SrSbBiO₆ in P312, no. 149, +3% uniaxial strain along [11-20], other dimensions held by r2SCAN0 -> calculated minimum direct band gap 4.123 eV
ordered HfS₁.₅Se₀.₅ in P-3m1, no. 164 by MACE-MPA-0+D3(BJ) (machine-learned potential) -> atomic volume 22.1 Å³ per atom
Hf₂ZrSnS₈ in C2/m, no. 12 by vdW-DF (remark: doubtful: it includes the strain energy of another functional's geometry) -> ΔH_f -1.44 eV per atom
SrAu₆F₈ in R-3, no. 148 by PET-MAD-S 1.6 (machine-learned potential) -> atomic volume 16.0 Å³ per atom
Hg₂Ga₂O₅ in R3m, no. 160 by r²SCAN -> atomic volume 12.8 Å³ per atom
SbAl₂B₂As₅ in R3m, no. 160 by r²SCAN -> ΔH_f 0.06 eV per atom
SnS in P3m1, no. 156 by PBEsol on HSE06 bands + spin-orbit coupling -> electron mobility (directional average, 300 K) 102.2 cm2/V·s, basal-plane electron mobility at room temperature 113.9 cm2/V·s, electron mobility along the c axis at room temperature 78.85 cm2/V·s, 300 K hole mobility μ_p, avg. over crystal directions 58.81 cm2/V·s, μ_h in the basal plane at room temperature 29.29 cm2/V·s, c-axis μ_p at room temperature 117.8 cm2/V·s [measured: SnS (Pnma): electron mobility = 8.3 cm²/(V s) (polycrystal, n-type, grain-boundary scattering present), hole mobility = 7.32 cm²/(V s) (polycrystal, 9e+14 carriers per cm³, 295 K, Hall mobility, van der Pauw Hall effect), hole mobility = 15 cm²/(V s) (single crystal, 5e+18 carriers per cm³, along c, 300 K); SnS (orthorhombic, Pnma): electron mobility = 13 cm²/(V s), hole mobility = 90 cm²/(V s) (single crystal, in the basal plane, 298 K, approximate)]
SrWO₄ in P2/c, no. 13 by v2-sregTM -> calculated minimum direct band gap 3.613 eV
RuPt in P-3m1, no. 164 by r²SCAN -> in-plane ρλ product 4.285 10⁻¹⁶ Ω m², c-axis resistivity scaling figure of merit (ρ_0λ) 8.739 10⁻¹⁶ Ω m²
CsKTlTaSe₄ in I222, no. 23 by TPSS -> ΔH_f -0.97 eV per atom
In₂GaAlSb₂P₂ in P1, no. 1 by HSE -> calculated E_g 1.33 eV
Ti₂InAlC in P4/mmm, no. 123 by GGA-PBEsol -> electronic DOS in a window of about ±0.2 eV centered on the Fermi energy 0.724 states/eV per atom, Hill shear modulus 79.56 GPa, Young's modulus (Voigt–Reuss–Hill average) 202.1 GPa, elastic constant C11 280.6 GPa, elastic constant C12 93.87 GPa, elastic constant C13 79.31 GPa
TiNbCu2 in P4/mmm by PET-OMAD-S (machine-learned potential) -> atomic volume 14.0 Å³ per atom
Mg2InN in P63/mmc by PET-MAD-S 1.6 (machine-learned potential) -> Hill shear modulus 40.05 GPa, Young's modulus (Voigt–Reuss–Hill average) 100.2 GPa, elastic constant C11 170.5 GPa, elastic constant C12 47.63 GPa, elastic constant C13 14.53 GPa, elastic constant C33 123.3 GPa
B₄As₃P in P-43m, no. 215 by r²SCAN -> conduction-band effective mass 0.30 mₑ
ScIn₃Te₆ in R3, no. 146 by HSE -> calculated minimum direct band gap 0.590 eV
InGa₄N₄Sb in Cm, no. 8 by HSE12 -> electronic DOS in a window of about ±0.4 eV centered on the Fermi energy 0.079 states/eV per atom
GeSe₂O₆ in P2₁/c, no. 14, +0.5% biaxial strain in the (100) plane by MACE-MPA-0+D3(BJ) (machine-learned potential) (remark: doubtful: it relaxed to a cell whose proportions differ from the given one's by over 8%) -> ΔE vs. the undeformed cell 0.171 meV atom⁻¹, mean biaxial stress (tension positive) 0.388 GPa
In3Ga3Sb2P4 in Cm, +1.6% biaxial strain in the (001) plane by r²SCAN -> softest optical mode frequency at q = 0 (negative if unstable) 37.72 1/cm
CaAg₂Se₂ in P-3m1, no. 164 by PET-OMAD-S (machine-learned potential) -> elastic constant C44 21.48 GPa, ν (Hill average) 0.336, longitudinal acoustic velocity (polycrystalline average) 3.697 km/s, v_t (polycrystal) 1.840 km/s, elastic-constant Debye temperature T_D 218.7 K
NbPt₃ in P4/mmm, no. 123, on the lattice of MoPt3 by LDA -> electronic DOS in a window of about ±0.2 eV centered on the Fermi energy 0.745 states/eV per atom, mean magnitude of the group velocity on the Fermi surface 5.807 10⁵ m/s
Ga₄AlBN₂As₄ in Cm, no. 8 by GGA-PBEsol -> ΔH_f -0.07 eV per atom
Y₄AsN₃ in Pm-3m, no. 221 by HSE12 -> direction-averaged hole mass m_h (harmonic mean) 0.147 mₑ
Ca₂SF₂ in P-3m1, no. 164 by r2SCAN+D4 -> calculated E_g 4.05 eV
RbNaCdSnS₄ in I-4, no. 82 by HSE (remark: without LO-TO splitting) -> maximum zone-center phonon frequency (no LO-TO splitting) 358 1/cm
SrPbF₆ in R-3, no. 148 by HSE -> calculated minimum direct band gap 5.180 eV
chalcopyrite ZnSiAs2 in I-42d by RS-DDH -> calculated E_g 1.65 eV [measured: band gap = 1.7 eV]
WMn2Pt in P4/mmm, +1.6% uniaxial strain along [110], other dimensions held by LDA -> electronic DOS in a window of about ±0.2 eV centered on the Fermi energy 0.946 states/eV per atom, mean magnitude of the group velocity on the Fermi surface 3.374 10⁵ m/s, spin polarization around the Fermi energy -15.51 %, maximum site-projected spin moment 0.856 μB, ΔE vs. the undeformed cell 5.360 meV atom⁻¹, tension-positive uniaxial stress 8.600 GPa
ScSnTe in P4/nmm, +1% biaxial strain in the (001) plane, other dimensions held by SevenNet-0 (machine-learned potential) -> ΔE vs. the undeformed cell 2.071 meV atom⁻¹, mean biaxial stress (tension positive) 1.271 GPa
TiWC in Cm, no. 8 by r²SCAN -> resistivity ρ at 300 K 56.3 μΩ·cm
TiPtGe in P6₃/mmc, no. 194 by PET-OMAD-S (machine-learned potential) (remark: without LO-TO splitting) -> maximum zone-center phonon frequency (no LO-TO splitting) 247 1/cm
Ga₂AlIn₂Sb₅ in R3m, no. 160 by MACE-MPA-0 (machine-learned potential) -> ΔH_f -0.13 eV per atom